According to DFT (PBEsol), RbKNaCuF6 [#216] has a total magnetic moment per atom of 0.2 μB/atom.
According to DFT (PBEsol), Fe6Al2GaB6 [#12] has a total magnetic moment per atom of 0.5 μB/atom.
In the lab, CoPt (P4/mmm) shows a net moment of 1.2 μB/atom. At the DFT (PBEsol) level, CoPt [#141] shows a total magnetic moment per atom of 1.1 μB/atom.
According to HSE06 hybrid DFT, Mn4RhCo3 [I4/mmm] has a total magnetic moment per atom of 2.6 μB/atom.
At the DFT (PBEsol) level, CoCu [#51] shows a total magnetic moment per atom of 0.8 μB/atom.
At the DFT (PBEsol) level, Fe4PdNi7 [#2] shows a total magnetic moment per atom of 1.3 μB/atom.
At the HSE06 hybrid DFT level, a (001)-oriented PtNi2 surface [#141] (5.5 Å thin film) shows a total magnetic moment per atom of 0.8 μB/atom.
According to optB88-vdW, TiCoRhAl [#119] has a total magnetic moment per atom of 0.2 μB/atom.
At the DFT-LDA level, a (110)-oriented MnFe2CoPt2 surface [#99] (5.6 Å thin film) shows a total magnetic moment per atom of 1.8 μB/atom.
At the SOGGA level, a (100)-oriented RaMnSbF surface [#129] (9.0 Å thin film) (remark: not the ground state) shows a total magnetic moment per atom of 0.8 μB/atom.
According to r2SCAN meta-GGA, the (110) surface of NiMoO4 [Cmcm] (9.4 Å film) has a total magnetic moment per atom of 0.3 μB/atom.
At the HISS level, FePd2Ni6 [C2/m] shows a total magnetic moment per atom of 1.0 μB/atom.
According to r2SCAN meta-GGA, FeIr2Rh [#139] has a total magnetic moment per atom of 0.9 μB/atom.
At the DFT-LDA level, a (001)-oriented Cr6Rh5Pt surface [#71] (11.2 Å thin film) (remark: doubtful: the cells may be in different spin or electronic states, so their differences needn't come from the stated change) shows a total magnetic moment per atom of 0.3 μB/atom.
At the r2SCAN meta-GGA level, a (100)-oriented Co2Ni3Al2 surface [#12] (3.7 Å thin film) shows a total magnetic moment per atom of 0.6 μB/atom.
According to HSE06 hybrid DFT, Co3CuNi4 [#10] has a total magnetic moment per atom of 1.1 μB/atom.
According to r2SCAN+rVV10, a (010)-oriented LiFeAl2O6 surface [#12] (4.2 Å thin film) (remark: not the ground state) has a total magnetic moment per atom of 0.3 μB/atom.
According to SOGGA, the (110) surface of Co2Pt2Cu [Imm2] (8.5 Å film) has a total magnetic moment per atom of 0.9 μB/atom.
According to DFT-LDA, a (001)-oriented slab of ordered Mg0.5Zn0.5O (roughly 12 Å in thickness, a {110} face of the cubic parent, outermost zinc substituted with copper) (remark: doubtful: the run may have ended in a false, metastable or unconverged electronic or spin state) has a total magnetic moment per atom of 0.0 μB/atom.
At the r2SCAN meta-GGA level, a (110)-oriented TiCoNiCu surface [#99] (8.4 Å thin film) shows a total magnetic moment per atom of 0.2 μB/atom.
According to DFT-LDA, HfZrCrMn3 [R3m] has a total magnetic moment per atom of 0.2 μB/atom.
At the r2SCAN meta-GGA level, ScU3Cu8Si8 [#107] shows a total magnetic moment per atom of 0.4 μB/atom.
According to BEEF-vdW, a (100)-oriented slab of Co3PtNi2 (roughly 11 angstroms thick, using the ordered phase's crystallographic axes, outermost nickel atoms replaced by palladium) has a total magnetic moment per atom of 1.1 μB/atom.
According to HSE06 hybrid DFT, a (110)-oriented RhNiCuZn surface [#216] (6.1 Å thin film) has a total magnetic moment per atom of 0.2 μB/atom.
At the DFT (PBEsol) level, the (110) surface of Hf3Mn2Pd [P4/mmm] (4.5 Å film) shows a total magnetic moment per atom of 0.5 μB/atom.
According to HLE16, MnPt2Se6 [#12] has a total magnetic moment per atom of 0.3 μB/atom.
According to HISS, MnPdNiGa [#119] has a total magnetic moment per atom of 1.2 μB/atom.
At the r2SCAN+rVV10 level, a (100)-oriented RbK2OsO4 surface [#119] (6.3 Å thin film) shows a total magnetic moment per atom of 0.1 μB/atom.
At the DFT (PBEsol) level, a (110)-oriented Ta2VFe surface [#123] (6.5 Å thin film) shows a total magnetic moment per atom of 0.3 μB/atom.
At the r2SCAN+rVV10 level, a (110)-oriented Cs2KCrBr6 surface [#225] (11.8 Å thin film) shows a total magnetic moment per atom of 0.3 μB/atom.
At the HSE06 hybrid DFT level, a (010) film of W4B3 (about 8 Å thick, with Cr for the outermost W) shows a total magnetic moment per atom of 0.7 μB/atom.
According to DFT (PBEsol), a (100)-oriented Fe2Pd8Al surface [#12] (19.8 Å thin film) has a total magnetic moment per atom of 0.7 μB/atom.